Simulation summary

With linear response in r²SCAN, we obtain for rock-salt NbC a λ$_{ep}$ (r2SCAN) of 1.00. Experimentally, NbC (Fm-3m) has an electron–phonon coupling constant of 0.6 (rock salt, powder, by McMillan's formula, specific heat and Tc with McMillan formula).
With linear response in r²SCAN, we obtain for Th$_2$In (I4/mcm) a λ$_{ep}$ (r2SCAN) of 0.42.
With linear response in r²SCAN, we obtain for Y2TcH6 (Fm-3m) a λ$_{ep}$ (r2SCAN) of 1.59.
With linear response in r²SCAN, we obtain for L12 LuGa$_3$ a λ$_{ep}$ (r2SCAN) of 0.61. Experimentally, it has an electron–phonon coupling constant of 0.55 (cubic AuCu3-type, single crystal, by McMillan's formula, specific heat with McMillan inversion).
Calculations on Th2Ag (I4/mcm) with linear response in r²SCAN yield a λ$_{ep}$ (r2SCAN) of 0.86.
With linear response in r²SCAN, we obtain for YAlSi$_2$ (P$\bar{3}$m1) a λ$_{ep}$ (r2SCAN) of 0.39.
Calculations on Ba2Al2GeSi (P-6m2) with linear response in r²SCAN yield a λ$_{ep}$ (r2SCAN) of 1.45.
Calculations on PaPt$_5$Si (P4/mmm) with linear response in r²SCAN yield a λ$_{ep}$ (r2SCAN) of 0.48.
Calculations on Heusler MgNi$_2$In with linear response in r²SCAN yield a λ$_{ep}$ (r2SCAN) of 0.24.
With linear response in r²SCAN, we obtain for Sr$_2$RuRh$_4$B$_4$ (Fmmm) a λ$_{ep}$ (r2SCAN) of 0.86.
Calculations on Sr$_2$Ru$_2$Rh$_3$B$_4$ (Fmmm) with linear response in r²SCAN yield a λ$_{ep}$ (r2SCAN) of 0.55.